Crystal & Symmetry & System & Functional & Remark & Formation energy [eV per atom] & experiment \\
\hline
MoSeTe & #6 & - & LDA & doubtful: it includes the strain energy of another functional's geometry & -0.42 & - \\
Cs$_{2}$AuPBr$_{6}$ & #123 & - & r2SCAN & - & -1.08 & - \\
LiVF$_{4}$ & #88 & ferromagnetic configuration & r2SCAN & doubtful: it includes the strain energy of another functional's geometry & -3.16 & - \\
CoPtCu$_{6}$ & #187 & - & LAK & doubtful: it includes the strain energy of another functional's geometry & 0.01 & - \\
Sr$_{2}$CdGeO$_{5}$ & #25 & - & PBE & - & -1.86 & - \\
ZrSiO$_{4}$ & #216 & - & PBEsol & - & -3.06 & ZrSiO4 (phase not stated): formation enthalpy -2023.8 kJ/mol (298 K) \\
Sn$_{3}$SSe$_{2}$ & #139 & - & PBE & - & -0.42 & - \\
MgCoAu & Amm2 & - & PBE & - & -0.04 & - \\
NaCl-type BaSe & - & - & PBE+D3(BJ) & - & -2.12 & formation enthalpy -89 kcal/mol (298.15 K) \\
TiFeO$_{3}$ & #63 & - & PBEsol & - & -2.17 & TiFeO3 (R-3): formation enthalpy -1237 kJ/mol, or -2.565 eV/atom (298 K, Kubaschewski's thermochemical tables) \\
TlI-type SnS & - & - & rev-vdW-DF2 & - & -0.59 & SnS (Pnma): formation enthalpy -100 kJ/mol, or -0.5182 eV/atom (298 K) \\
Tl$_{2}$CS & #166 & - & RPBE & doubtful: it includes the strain energy of another functional's geometry & 1.04 & - \\